Computed values

compound & symmetry & system & functional & remark & average volume per atom [A^3/atom] & experimental value \\
\hline
Zr2GeAs3 & P-4m2, no. 115 & - & r2SCAN+rVV10 & - & 18.9 & - \\
BaCu3O4 & Pm-3n, no. 223 & - & r²SCAN & - & 12.6 & BaCu3O4 (Cmmm): volume 14.97 Å³/atom (diffraction) \\
Al2Co & I41/amd, no. 141 & - & GGA-PBEsol & - & 13.6 & - \\
IrCo5Ni4 & P3m1, no. 156 & under 7.5 GPa pressure & GGA-PBEsol & - & 10.7 & - \\
RuAgCo2Al4 & I4/mmm, no. 139 & - & BEEF-vdW & - & 13.3 & - \\
MgTaRuCu & F-43m & - & HSE & - & 14.9 & - \\
calcium orthostannate & Pnma, no. 62 & - & GGA-PBEsol & - & 15.4 & Ca2SnO4 (Pbam): volume 13.02 Å³/atom (diffraction) \\
HfCu2Zn & P4/mmm, no. 123 & - & MACE-MPA-0 (machine-learned potential) & - & 15.1 & - \\
Ta2Ti3 & C2/m, no. 12 & - & GGA-PBEsol & - & 17.0 & - \\
Ta3VCo2 & Fmm2, no. 42 & - & MACE-MPA-0 (machine-learned potential) & - & 15.0 & - \\
LaRhSiP & P4/nmm, no. 129 & - & PET-OMat-S (machine-learned potential) & - & 20.0 & - \\
TiWPt2Al4 & Pmm2, no. 25 & - & EAM (force field) & - & 16.3 & - \\
IrPt4Ag3 & P3m1, no. 156 & - & PET-OMat-S (machine-learned potential) & - & 16.1 & - \\
CdHg3S2Te2 & R3m & -2% uniaxial strain along [1-100] & GGA-PBEsol & - & 29.6 & - \\
SnPtO4 & Cmmm, no. 65 & +0.75% equibiaxial strain in (100) & r²SCAN & - & 11.6 & - \\
Li2MgI4 & Cmmm, no. 65 & - & PET-OMat-S (machine-learned potential) & - & 31.3 & - \\
ordered GaTe0.5S0.5 & P-3m1, no. 164 & ε_[1-100] = +0.8%, uniaxial & MACE-MPA-0+D3(BJ) (machine-learned potential) & - & 25.8 & - \\
NpNi2Ge2 & P4/mmm, no. 123 & ε_[001] = +0.5%, uniaxial & GGA-PBEsol & - & 15.5 & - \\
MnFe2Al3 & Cmmm, no. 65 & - & GGA-PBEsol & - & 12.0 & - \\
RhPt8 & I4/mmm, no. 139 & - & GGA-PBEsol & - & 14.9 & - \\
CaRhO6Br & P312, no. 149 & -2.4% equibiaxial strain in (0001) & BLYP & - & 13.0 & - \\
Sr2CuO2I & R-3m & -2.4% biaxial strain in the (0001) plane & WC & - & 22.7 & - \\
Ti3SiO & Pm-3m, no. 221 & - & r²SCAN & - & 13.4 & - \\
Sc3Rh4Zn & R-3m, no. 166 & - & GGA-PBEsol & - & 15.4 & - \\
Cs2MnF5 & P4/mmm, no. 123 & +1% equibiaxial strain in (001) & GGA-PBEsol & not the ground state & 21.4 & - \\
tetragonal bismuth ferrite & - & - & rev-vdW-DF2 & - & 13.1 & BiFeO3 (R3c): volume 12.40 Å³/atom (10 K, diffraction) \\
Co2Pd3 & C2/m & - & MACE-MPA-0 (machine-learned potential) & - & 13.9 & - \\
Ag3TeS3F & R3m, no. 160 & - & GGA-PBEsol & - & 22.8 & - \\
Ag3BiSe4 & Amm2 & - & r²SCAN & - & 26.1 & - \\
C14H4Se12 & P-1, no. 2 & - & rVV10 & - & 17.3 & - \\
sodium disulfide & Cmce, no. 64 & - & r²SCAN & - & 22.6 & NaS (R-3m): volume 26.23 Å³/atom (diffraction) \\
RbKH2S2O6 & P1, no. 1 & ε_[001] = +3%, uniaxial & r²SCAN & - & 14.4 & - \\